Computed values

Calculations on YScSb4 (space group Amm2) with optB88-vdW yield a volume of 26.3 Å³/atom. With MACE-MPA-0 (machine-learned potential), we obtain for RuIrO4 (space group Cmmm) (-2.25% biaxial strain in the (100) plane) a volume of 10.7 Å³/atom. Calculations on In4AlSb5 (space group I-4) with SevenNet-0 (machine-learned potential) yield a volume of 35.3 Å³/atom. Calculations on CdHgZn3S5 (space group R3m) with SevenNet-l3i5+D3(BJ) (machine-learned potential) yield a volume of 21.8 Å³/atom. Calculations on Eu5Ga2B8 (space group P4/mbm) with PBE+U yield a volume of 17.1 Å³/atom. Calculations on HfZrO4 (space group P2_1/m) (+1.2% biaxial strain in the (010) plane) with GGA-PBE yield a volume of 11.6 Å³/atom. Calculations on La2ZnZrO6 (space group Fm-3m) with GGA-PBEsol yield a volume of 13.0 Å³/atom. With MACE-MPA-0 (machine-learned potential), we obtain for ZnSnN2 (space group R-3m) a volume of 11.7 Å³/atom. With MACE-MPA-0 (machine-learned potential), we obtain for CuCo3PtNi3 (space group P-4m2) a volume of 11.7 Å³/atom. With PET-OMat-S (machine-learned potential), we obtain for MnCoB2 (space group Pmn2_1) (-1% uniaxial strain along [100]) a volume of 8.0 Å³/atom. With MACE-MPA-0 (machine-learned potential), we obtain for Fe2CuPtB4 (space group Pm) a volume of 8.9 Å³/atom. With GGA-PBE, we obtain for W3Mo4 (space group Fmmm) (-1.6% biaxial strain in the (001) plane) a volume of 15.7 Å³/atom. Calculations on Ni2Cu3Al3 (space group C2/m) with GGA-PBEsol yield a volume of 12.3 Å³/atom. With GGA-PBEsol, we obtain for Cs4Ge3S3 (space group Fmm2) a volume of 35.3 Å³/atom. With GGA-PBE, we obtain for BaSrHf2O6 (space group I-42m) (-2% biaxial strain in the (110) plane) a volume of 14.1 Å³/atom. With r2SCAN meta-GGA, we obtain for Heusler Rh2CuSn (space group Fm-3m) (+3.6% biaxial strain in the (001) plane) a volume of 15.0 Å³/atom. Experimentally, unstrained Rh2CuSn (Fm-3m) has a volume of 14.51 Å³/atom (diffraction). With PET-OMat-S+D3(BJ) (machine-learned potential), we obtain for MgZnO2 (space group R-3m) (-0.75% uniaxial strain along [0001]) a volume of 9.6 Å³/atom. Calculations on Ce2SnPbO6 (space group R3) with PET-OMat-S (machine-learned potential) yield a volume of 18.1 Å³/atom. Calculations on fluorite ZrO2 (at 12 GPa) with GGA-PBE yield a volume of 10.6 Å³/atom. As measured, ZrO2 (Fm-3m) at ambient pressure has a volume of 10.99 Å³/atom (diffraction). With r2SCAN meta-GGA, we obtain for LaPb2TaO6 (space group C2/m) (+1.2% biaxial strain in the (001) plane) a volume of 15.6 Å³/atom. With MACE-MPA-0 (machine-learned potential), we obtain for Sr3ZrTi2O9 (space group P4/mmm) (-1% biaxial strain in the (110) plane) a volume of 13.0 Å³/atom. With GGA-PBEsol, we obtain for cubic perovskite PbHfO3 a volume of 14.0 Å³/atom. In experiments on PbHfO3 (Pbam), the volume is 14.10 Å³/atom (100 K, diffraction). Calculations on TaNbS3Se (space group P3m1) (-0.8% biaxial strain in the (0001) plane) with PBE+D3(BJ) yield a volume of 19.1 Å³/atom. Calculations on Pb5Ge7 (space group P3) with PET-OMAD-S (machine-learned potential) yield a volume of 30.0 Å³/atom. With r²SCAN+D3(BJ), we obtain for LiOH (space group P4/nmm) (-2.4% uniaxial strain along [110]) a volume of 8.2 Å³/atom. When unstrained LiOH (P4/nmm) is measured, the volume is 9.08 Å³/atom (diffraction). Calculations on TaMoN2 (space group P-3m1) with GGA-PBE yield a volume of 10.5 Å³/atom. With TPSS, we obtain for GeH (space group P42/mmc) a volume of 12.1 Å³/atom. Calculations on Sr3SiSe (space group P3m1) (at 1 GPa) with PET-OMat-S (machine-learned potential) yield a volume of 33.7 Å³/atom. With GGA-PBE, we obtain for HfZr2TiO8 (space group I-4) a volume of 11.2 Å³/atom. Calculations on Cd3Hg3S5Se (space group P3m1) (-2% biaxial strain in the (0001) plane) with r2SCAN meta-GGA yield a volume of 25.8 Å³/atom. With PET-OMAD-S (machine-learned potential), we obtain for NbNi (space group P4/nmm) (at 7.5 GPa) a volume of 13.6 Å³/atom. With GGA-PBEsol, we obtain for CaCu2P2 (space group I4/mmm) a volume of 15.2 Å³/atom.